Simulation summary

With HSE06 hybrid DFT, we obtain for Na2MgSiO4 in #7 a calculated energy gap of 5.7 eV.
Calculations on BiInTe in #164 with r2SCANh yield a calculated energy gap of 0.2 eV.
With HSE06 hybrid DFT, we obtain for indium(III) antimonide (InSb) a calculated energy gap of 0.4 eV. Experiment gives it a band gap of 0.17 eV (ZnS type, 298 K).
Calculations on β-yttrium pyrosilicate in #12 with HSE06 hybrid DFT yield a calculated energy gap of 6.6 eV.
With r2SCAN+rVV10, we obtain for NaCd4O5 in #71 a calculated energy gap of 0.0 eV.
With DD-r2SCANH with spin-orbit coupling, we obtain for MgZn3Se4 in #215 a calculated energy gap of 3.1 eV.
With HSE06 hybrid DFT, we obtain for Mn3WO6 in #148 a calculated energy gap of 2.8 eV.
With HSE06 hybrid DFT, we obtain for Gd2W2O9 in #14 a calculated energy gap of 4.7 eV.
With HSE06+D3, we obtain for Sb8Te9 in R-3m a calculated energy gap of 0.0 eV.
Calculations on SrLaTa2O3N3 in #155 with HSE06 hybrid DFT yield a calculated energy gap of 2.4 eV.
Calculations on LiNbN2 in Pnma with HSE06 hybrid DFT yield a calculated energy gap of 2.3 eV.
With r2SCAN meta-GGA, we obtain for LiCd2GaS4 in #121 a calculated energy gap of 2.5 eV.
Calculations on CuMgO2 in #67 with r2SCAN meta-GGA yield a calculated energy gap of 0.5 eV.
With G0W0 with spin-orbit coupling, we obtain for PtGeTe in #198 a calculated energy gap of 0.7 eV.
With TASK, we obtain for Ga3AlN4 in #6 a calculated energy gap of 3.6 eV. Measurements on Ga3AlN4 (alloy, P63mc) find a band gap of 3.95 eV (film, 106 nm, 300 K, spectroscopic ellipsometry).
With DD-RSH-CAM with spin-orbit coupling, we obtain for BeCdSi2As4 in #82 a calculated energy gap of 1.7 eV.
Calculations on InGeSe3 in #162 with HSE06 hybrid DFT yield a calculated energy gap of 1.8 eV.
Calculations on Cu2ZnSiTe2Se2 in #1 with HSE06 hybrid DFT yield a calculated energy gap of 1.6 eV.
Calculations on Pb15TiO17 in #25 with HSE06 hybrid DFT yield a calculated energy gap of 2.2 eV.
With HSE06 hybrid DFT, we obtain for stannite CuZn2GaSe4 in I-42m a calculated energy gap of 1.9 eV.
Calculations on Ta2SbO6F in #74 with HSE06 hybrid DFT yield a calculated energy gap of 3.3 eV.
Calculations on double perovskite Cs2KInF6 with evGW0 yield a calculated energy gap of 10.4 eV.
With DD-RSH-CAM with spin-orbit coupling, we obtain for RbNaTa2O6 in #38 a calculated energy gap of 4.6 eV.
With r2SCAN meta-GGA, we obtain for ZrNb3O6 in #148 a calculated energy gap of 1.2 eV.
Calculations on Ag2MgSiTe4 in I-4 with DD-RSH-CAM with spin-orbit coupling yield a calculated energy gap of 1.9 eV.
Calculations on K2TeSe3 in #14 with r2SCAN+rVV10 yield a calculated energy gap of 2.0 eV.
Calculations on Cu2MgSiTe4 in #82 with DD-r2SCANH with spin-orbit coupling yield a calculated energy gap of 1.2 eV.
With rev-vdW-DF2, we obtain for AuSiP in #160 a calculated energy gap of 0.8 eV.
Calculations on BaCaGe in #62 with HSE06 hybrid DFT yield a calculated energy gap of 0.6 eV.
Calculations on potassium tellurite (K2TeO3) in #147 with HSE06 hybrid DFT yield a calculated energy gap of 4.8 eV.
Calculations on InAs2Te in #123 with r2SCAN+rVV10 yield a calculated energy gap of 0.0 eV.
With HSE06+D3, we obtain for YBiTe3 in #160 a calculated energy gap of 1.1 eV.